| formula | symmetry | theory | modulus of rigidity (G) [GPa] | elastic modulus [GPa] | Poisson coefficient | mass density [g/cm³] | bulk modulus under hydrostatic loading [GPa] | universal anisotropy index (5G_V/G<sub>R</sub> + K<sub>V</sub>/K<sub>R</sub> − 6) | experiment |
|---|---|---|---|---|---|---|---|---|---|
| SbOF3 | P-1 | r²SCAN+rVV10 | 11.8 | 30.6 | 0.30 | 4.23 | 17.4 | 3.6 | - |
| ZnCu<sub>4</sub>La<sub>2</sub>Ge<sub>3</sub> | P-4m2, no. 115 | r²SCAN | 53.6 | 137 | 0.27 | 7.53 | 100 | 0.46 | - |
| SrAg2Ge2 | I4/mmm | r²SCAN | 35.6 | 91.1 | 0.28 | 6.93 | 68.6 | 0.33 | - |
| Al<sub>3</sub>Pt<sub>4</sub>Sr<sub>2</sub>Ge | P-4m2, no. 115 | r²SCAN | 22.3 | 62.6 | 0.40 | 9.36 | 107 | 6.3 | - |
| LaNi4Ir | Cmmm | r²SCAN | 69.9 | 183 | 0.31 | 10.6 | 159 | 0.17 | - |
| Pd<sub>2</sub>HfSc | Fm-3m, no. 225 | r²SCAN | 36.4 | 100 | 0.38 | 10.1 | 141 | 0.35 | - |
| Cu<sub>2</sub>Fe<sub>3</sub>VP<sub>6</sub>O<sub>24</sub> | P1, no. 1 | r²SCAN+U | 47.0 | 125 | 0.33 | 3.54 | 123 | 0.83 | - |
| NbVMo2B4 | Amm2 | r²SCAN | 211 | 513 | 0.22 | 7.67 | 300 | 0.07 | - |
| Co<sub>2</sub>CaGe<sub>2</sub> | I4/mmm, no. 139 | r²SCAN | 68.1 | 162 | 0.19 | 6.29 | 86.4 | 0.14 | - |
| Pd<sub>3</sub>Fe | Imm2, no. 44 | r²SCAN | 49.9 | 137 | 0.37 | 10.8 | 175 | 1.0 | Pd3Fe (atomically ordered cubic (Cu3Au type), Pm-3m): bulk modulus = 188 GPa (single crystal, high-pressure single-crystal neutron diffraction) |
| TiCuAl | Imma | r²SCAN | 92.1 | 225 | 0.22 | 5.29 | 134 | 0.03 | - |
| Rh<sub>4</sub>Ni<sub>2</sub>Sc<sub>2</sub>C | I4/mmm, no. 139 | r²SCAN | 86.8 | 228 | 0.31 | 8.84 | 204 | 0.27 | - |
| Pt<sub>4</sub>Rh | R-3m, no. 166 | r²SCAN | 78.5 | 214 | 0.36 | 19.5 | 258 | 0.51 | - |
| pavonite (Bi<sub>3</sub>AgS<sub>5</sub>) | - | r²SCAN | 16.6 | 44.2 | 0.33 | 6.60 | 41.3 | 1.8 | density = 6.72 g/cm³ (calculated from measured unit cell, X-ray density) |
| MgHfIrPd | F-43m | r²SCAN | 41.2 | 114 | 0.39 | 12.6 | 169 | 3.0 | - |
| TmCsS<sub>2</sub> | P6<sub>3</sub>/mmc, no. 194 | r²SCAN+rVV10 | 30.2 | 75.5 | 0.25 | 5.51 | 50.0 | 0.05 | - |
| PdBaF<sub>6</sub> | R-3m, no. 166 | r²SCAN | 24.9 | 65.2 | 0.31 | 5.13 | 56.8 | 0.48 | - |
| Zn<sub>12</sub>Lu | I4/mmm, no. 139 | r²SCAN | 60.8 | 151 | 0.24 | 8.24 | 96.6 | 0.18 | - |
| La3BiSn4O14 | R-3m | r²SCAN | 83.5 | 216 | 0.29 | 7.18 | 173 | 0.01 | - |
| Pd<sub>3</sub>La<sub>3</sub>Te<sub>4</sub> | I-43d, no. 220 | r²SCAN+rVV10 | 29.8 | 79.8 | 0.34 | 8.19 | 82.3 | 0.00 | - |
| SrBa<sub>2</sub>Ge<sub>12</sub>O<sub>27</sub> | C2, no. 5 | r²SCAN | 47.0 | 122 | 0.30 | 5.02 | 98.7 | 0.16 | - |
| Au<sub>6</sub>AgZr | C2/m, no. 12 | r²SCAN | 32.7 | 91.3 | 0.40 | 16 | 145 | 1.3 | - |
| Cu<sub>3</sub>Ni | Pmmm, no. 47 | r²SCAN | 64.4 | 173 | 0.34 | 9.30 | 180 | 1.9 | - |
| Ga<sub>2</sub>CuSr | Cmcm, no. 63 | r²SCAN | 29.8 | 76.0 | 0.28 | 5.78 | 55.1 | 1.0 | - |